Calculated properties

Calculations on TiGa (P4/nmm) with r²SCAN yield a calculated VBM–CBM gap of 0.00 eV. With PBEsol, we obtain for CuAl2-type Ta<sub>2</sub>Ni a calculated density of 15.30 g cm⁻³, a mean NN distance of 2.543 Å, a cell length a of 6.162 Å, a length of lattice vector c of 4.809 Å and an average distance from the Ta site to its 15 nearest neighbors of 2.966 Å. When it is measured, a = 6.216, c = 4.872 Å (diffraction). Calculations on monoclinic ordered Ta<sub>0.5</sub>Nb<sub>0.5</sub>Mo<sub>2</sub>P<sub>3</sub> (No. 8) (-4.5% biaxial strain in the (100) plane, other dimensions held) with r²SCAN (remark: doubtful: the average over energy may be far from the value at the Fermi level itself, and can even change the other way) yield a near-Fermi-level density of states (DOS, window half-width ≈ 0.4 eV) of 0.381 states/eV per atom. With PBE+D3(BJ), we obtain for orthorhombic NbWMo<sub>2</sub>S<sub>8</sub> (No. 44) (-1.5% biaxial strain in the (010) plane) a longest center-to-vertex distance in the Nb coordination polyhedron of 2.438 Å and an out-of-plane strain normal to (010) of 0.409 %. With PBE, we obtain for zinc-blende aluminum nitride an average volume per atom of 10.7 Å3/atom. As measured, AlN (P63mc) has a volume of 10.43 Å³/atom (diffraction). With r²SCAN, we obtain for Hg2STe (P3m1) (+1% biaxial strain in the (0001) plane) an out-of-plane strain normal to (0001) of -0.840 %. With PBEsol, we obtain for Mg4CdZnAs4 (Pm) (-1.5% biaxial strain in the (100) plane) a cell length a of 6.626 Å, a lattice constant b of 4.246 Å, a length of lattice vector c of 7.185 Å, a calculated density of 4.721 g cm⁻³, a mean NN distance of 2.617 Å and a smallest first-neighbour distance of cadmium of 2.663 Å. With PBE, we obtain for monoclinic LaPTe<sub>3</sub> (No. 11) a calculated density of 6.095 g cm⁻³, a mean NN distance of 2.655 Å, a cell length a of 5.982 Å, a lattice constant b of 7.190 Å, a length of lattice vector c of 7.167 Å and an angle β between the conventional lattice vectors a and c of 102.3 deg. With LDA, we obtain for trigonal ordered MoS<sub>0.75</sub>Se<sub>1.25</sub> (No. 156) (P3m1 order with 10% unlike pairs) an average volume per atom of 18.6 Å3/atom. With MACE-MPA-0 (machine-learned potential), we obtain for tetragonal ordered In<sub>0.5</sub>Ga<sub>0.375</sub>Al<sub>0.125</sub>N (No. 81) a bulk modulus B<sub>0</sub> of 133 GPa. With PBEsol, we obtain for orthorhombic GeSi<sub>2</sub>O<sub>6</sub> (No. 21) (+1% biaxial strain in the (100) plane) an energy difference ΔE with respect to the unstrained lattice of 1.363 meV per atom and a ⟨σ<sub>∥</sub>⟩ (tension positive) of 1.604 GPa. With PBE+D3(BJ), we obtain for orthorhombic ordered W<sub>0.5</sub>Mo<sub>0.5</sub>S<sub>0.5</sub>TeSe<sub>0.5</sub> (No. 31) (+3.6% biaxial strain in the (010) plane) an energy difference ΔE with respect to the unstrained lattice of 31.04 meV per atom and a ⟨σ<sub>∥</sub>⟩ (tension positive) of 6.274 GPa. Calculations on beta-silicon nitride (-2.4% biaxial strain in the (10-10) plane, other dimensions held) with HSE06@PBE yield a calculated VBM–CBM gap of 6.09 eV. Experimentally, unstrained Si3N4 (amorphous) has a band gap of 5.0 eV (approximate value). With PBE, we obtain for tetragonal Cs<sub>2</sub>SnPbCl<sub>6</sub> (No. 123) (-1% biaxial strain in the (001) plane) a directionally averaged hole effective mass (harmonic mean) of 0.131 m_e, an energy difference ΔE with respect to the unstrained lattice of 1.583 meV per atom and a ⟨σ<sub>∥</sub>⟩ (tension positive) of -0.713 GPa. With PBE, we obtain for Zr2CrB2 (P4/mbm) (no spin) an average volume per atom of 13.1 Å3/atom. With PBEsol, we obtain for tetragonal MoGeSi (No. 107) (-3% biaxial strain in the (001) plane) an out-of-plane strain normal to (001) of 1.525 %. Calculations on Hg4ZnSe5 (R3m) (+2% uniaxial strain along [0001]) with MACE-MPA-0 (machine-learned potential) yield an energy difference ΔE with respect to the unstrained lattice of 2.273 meV per atom and a σ (uniaxial, tension positive) of 1.254 GPa. Calculations on orthorhombic ordered In<sub>0.6</sub>Ga<sub>0.4</sub>P<sub>0.6</sub>As<sub>0.4</sub> (No. 44) (+1.5% biaxial strain in the (010) plane) with r²SCAN yield a directionally averaged hole effective mass (harmonic mean) of 0.120 m_e, an energy difference ΔE with respect to the unstrained lattice of 4.872 meV per atom and a ⟨σ<sub>∥</sub>⟩ (tension positive) of 2.098 GPa. With PBEsol, we obtain for Hg2SeTe (P3m1) a cell length a of 4.470 Å, a length of lattice vector c of 7.321 Å, a calculated density of 7.968 g cm⁻³, a mean NN distance of 2.699 Å, a smallest first-neighbour distance of mercury of 2.655 Å and a longest center-to-vertex distance in the Hg coordination polyhedron of 2.822 Å. With PBEsol, we obtain for orthorhombic ordered Ga<sub>0.5</sub>Al<sub>0.5</sub>Sb<sub>0.75</sub>As<sub>0.25</sub> (No. 42) (remark: doubtful: the gap is so narrow that the bands may be inverted) a directionally averaged hole effective mass (harmonic mean) of 0.102 m_e. With PBE, we obtain for orthorhombic ordered Ta<sub>0.5</sub>Nb<sub>0.5</sub>As<sub>0.5</sub>P<sub>0.5</sub> (No. 44) (-1.5% biaxial strain in the (010) plane) a near-Fermi-level density of states (DOS, window half-width ≈ 0.2 eV) of 0.156 states/eV per atom and an average Fermi velocity of 3.678 10⁵ m/s. With LDA, we obtain for trigonal HfZrVN<sub>3</sub> (No. 164) (P-3m1 order with 33% unlike pairs) a near-Fermi-level density of states (DOS, window half-width ≈ 0.4 eV) of 0.507 states/eV per atom. With PBEsol, we obtain for monoclinic aluminium niobate (AlNbO<sub>4</sub>) (No. 14) (at 6 GPa) an average volume per atom of 9.2 Å3/atom. Calculations on tetragonal AgCoAl (No. 107) (+4.5% biaxial strain in the (001) plane) with PBE yield an average volume per atom of 14.6 Å3/atom. With PBE+D3(BJ), we obtain for CuInI4 (P2/m) a cell length a of 6.646 Å, a lattice constant b of 4.121 Å, a length of lattice vector c of 7.090 Å, a calculated density of 5.866 g cm⁻³, a mean NN distance of 2.864 Å and an angle β between the conventional lattice vectors a and c of 90.38 deg. With PBE, we obtain for Cs2Ni3ZrF12 (R-3m) (remark: doubtful) a net magnetic moment μ of 0.33 μ_B/atom. Calculations on GeSiN2O (P21) (-1% biaxial strain in the (100) plane) with PBE (remark: doubtful) yield a longest center-to-vertex distance in the O coordination polyhedron of 1.774 Å. Calculations on hexagonal Mg<sub>2</sub>SmMn<sub>9</sub> (No. 194) with PBE yield an average volume per atom of 14.7 Å3/atom. With PBE, we obtain for ScSb3Se3Te3 (Cm) (at 2 GPa) (remark: doubtful) an electron effective mass m* of 0.30 m_e. With PBE, we obtain for NbTa2Si6 (C222) (on the lattice of NbV2Si6) a mean NN distance of 2.516 Å and an average distance from the Ta site to its 10 nearest neighbors of 2.636 Å. Calculations on RuCo2NiSi8 (C2/m) (+2% biaxial strain in the (100) plane) with r²SCAN (remark: doubtful) yield an energy difference ΔE with respect to the unstrained lattice of 9.876 meV per atom. With rigid-ion Morse (force field), we obtain for scandium aluminate perovskite (No. 62) (+2.4% biaxial strain in the (001) plane) an average volume per atom of 9.8 Å3/atom. Experiment gives unstrained ScAlO3 (Pnma) a volume of 9.30 Å³/atom (293 K, diffraction).